neodymium scandium oxide (Pnma) by r2SCAN -> r2SCAN Boltzmann-transport lattice thermal conductivity κl along the best-conducting direction at 300 K 5.58 W m-1 K-1
Zr2SiAs3 (P-4m2) by HSE06, intrinsic part, bands filled at 300 K -> spin Hall conductivity σSH from the HSE06 hybrid functional -176 ħ/e S/cm, unconventional spin Hall conductivity (HSE06, spin polarisation along the spin flow) 3 ħ/e S/cm
C3A (R-3) by HSE06 -> computed bandgap energy 4.92 eV
Os2TaTm (P4/mmm) by r2SCAN -> width of the photon-energy interval showing hyperbolic behaviour 0.00 eV, CIE 1976 a,b chroma 4, lightness L* 78.1, CIELAB a* 2, CIELAB b* -4, lowest of the three principal plasma energies 3.44 eV
Li2Si2O5 (Ccc2) by r2SCAN -> cell volume per atom 11.3 Å³ per atom; vs experiment: volume 11.23 Å³/atom (293 K, diffraction)
YScO3 (Pnma) by HSE06, on the structure from r²SCAN, of the electrons alone, at long wavelengths -> HSE06-calculated refractive-index anisotropy Δn 0.046, n (HSE06) 2.018
AuSbSe (Pca21) by r²SCAN+rVV10 -> cell volume per atom 26.0 Å³ per atom
CoMnAs(101) surface (Pnma) by r2SCAN -> γ_surf 1.29 J m-2
dibismuth tetroxide (C2/c) by r²SCAN+U+rVV10 -> B0 93 GPa
NdTl5S4(001) surface (C2/m) by r2SCAN (remark: may be polar) -> γ_surf 0.22 J m-2
SnCdCu2SeS3 (Cm) by r2SCAN -> r2SCAN Boltzmann-transport lattice thermal conductivity κl along the best-conducting direction at 300 K 5.68 W m-1 K-1
HoRh2Ge2 (I4/mmm) by r2SCAN -> cell volume per atom 17.2 Å³ per atom
Cs2SrP2O7 (C2/c) by BSE on r²SCAN -> P K-edge linear dichroism 1.06 Mb, BSE core-exciton binding energy of the first P K-edge peak 1.1 eV
SnSc2Te (R-3m) by the bands' velocities (r²SCAN, with PBEsol's spin-orbit correction) -> unscreened plasma frequency ωp from the r²SCAN functional 2.41 eV
Pd2Se3 (Pmmn) by r²SCAN+rVV10 -> calculated density 6.30 g/cm^3, signed distance to the hull of all other phases (positive above) 35 meV per atom, cohesive energy of the solid 3.69 eV atom⁻¹
Ca4Hg3Bi (I4/mmm), (114) surface by r2SCAN -> work function Φ 3.17 eV
CuAl3P2Te2 (P-4m2) by PBEsol, with the gap widened to HSE06's -> high-frequency dielectric constant with the band gap corrected to the HSE06 value 8.0, static dielectric constant with the band gap corrected to the HSE06 value 9.9
V2CoSe4 (C2/m) by r2SCAN -> B0 71 GPa
elemental tantalum (R-3m) by r2SCAN -> B0 203 GPa; vs experiment: Ta (Im-3m): bulk modulus 193 GPa
InMg2AgTe4 (I-42m) by HSE06 with independent particles, at long wavelengths -> long-wavelength birefringence in the independent-particle approximation with HSE06 bands 0.023, static refractive index (HSE06, independent-particle approximation) 2.49
double perovskite strontium aluminum niobate(110) surface by r²SCAN+rVV10 -> γ_surf 1.70 J m-2
ZnAl2O4 spinel (Fd-3m) by Boltzmann equation in r²SCAN -> ratio of coherence conductivity κc to total lattice thermal conductivity κL at 300 K (BTE with the r2SCAN functional) 3.32 %, anisotropy factor κ_lat(max)/κ_lat(min) at T = 300 K from the BTE with the r2SCAN meta-GGA 1.00, minimum over directions of the r2SCAN lattice thermal conductivity (LTC) at 300 K 29.2 W m-1 K-1, ⟨Γ/ω⟩ (phonon BTE, r2SCAN, 300 K) 0.80 %, mean κ_lat at T = 300 K obtained by solving the phonon Boltzmann equation with r2SCAN force constants 29.18 W m-1 K-1; vs experiment: thermal conductivity 27.3 W/(m K) (ceramic, 97.0% dense, xenon flash)
GaHg2AgS4 (I-42m) by HSE06 -> computed minimum direct band gap 1.19 eV, calculated density 6.16 g/cm^3, signed distance to the hull of all other phases (positive above) 2 meV per atom
BiCuSr (P63/mmc) by PBEsol -> net magnetization 0.00 μB/atom